monoclinic Sc3ZrO (Cm, no. 8) by r2SCAN+rVV10 => V/N 19 Å3/atom
NiPd2F9 (P321) by DFT-r2SCAN => V/N 13 Å3/atom
tetragonal Zr8Ge7WO32 (I-4, no. 82) by DFT-r2SCAN => V/N 11 Å3/atom
CdGa4Sb4S (R3m) by HSE06+D3 => V/N 27 Å3/atom
rhombohedral MnGe2Se4 (R-3m, no. 166) by r2SCAN+rVV10 => V/N 22 Å3/atom
tetragonal ordered Mg0.5Hg0.5SnP2 (I-4, no. 82) by DFT-r2SCAN => V/N 25 Å3/atom
NiAs-type ScTe (P63/mmc) by DFT-r2SCAN => V/N 26 Å3/atom
tetragonal Ti2Rh3Cu (P4/mmm, no. 123) by DFT-r2SCAN => V/N 14 Å3/atom
monoclinic LuAl31Sb16P16 (C2, no. 5) by HSEsol => V/N 24 Å3/atom
triclinic Hf7MoO16 (P1, no. 1) by r2SCAN0 => V/N 11 Å3/atom
hexagonal LaTi2Ir3 (P6/mmm, no. 191) by DFT-r2SCAN => V/N 18 Å3/atom
Sn3TeSe2 (P-3m1) by rev-vdW-DF2 => V/N 29 Å3/atom
Sc6ReO12 (R-3) by DFT-r2SCAN => V/N 11 Å3/atom
monoclinic YCI (C2/m, no. 12) by r2SCAN+D4 => V/N 25 Å3/atom [experiment: volume 24.03 Å³/atom (diffraction)]
hexagonal BaGaGe (P63/mmc, no. 194) by r2SCAN+rVV10 => V/N 27 Å3/atom
orthorhombic SrZrO3 (Pnma, no. 62), NM calculation by r2SCAN+rVV10 => V/N 14 Å3/atom [experiment: SrZrO3 (Pnma): volume 13.79 Å³/atom (diffraction)]
monoclinic Pb5Bi4 (C2/m, no. 12) by r2SCAN+rVV10 => V/N 32 Å3/atom
Ag2TeO3 (P21/c) by DFT-r2SCAN => V/N 15 Å3/atom [experiment: volume 15.13 Å³/atom (diffraction)]
orthorhombic Ni2Si3 (Pnma, no. 62) by DFT-r2SCAN => V/N 13 Å3/atom
orthorhombic Mg40Zn7GeN32 (Imm2, no. 44) by r2SCANh => V/N 12 Å3/atom
Hf5N4 (R-3m) by DFT-r2SCAN => V/N 13 Å3/atom
NaNbO3 (Pna21) by r2SCANh => V/N 12 Å3/atom [experiment: NaNbO3 (Pbcm): volume 11.88 Å³/atom (diffraction)]
hexagonal TlU3O9 (P6/mmm, no. 191) by DFT-r2SCAN => V/N 18 Å3/atom
tetragonal Li4TaO5 (I4/m, no. 87) by DFT-r2SCAN => V/N 9 Å3/atom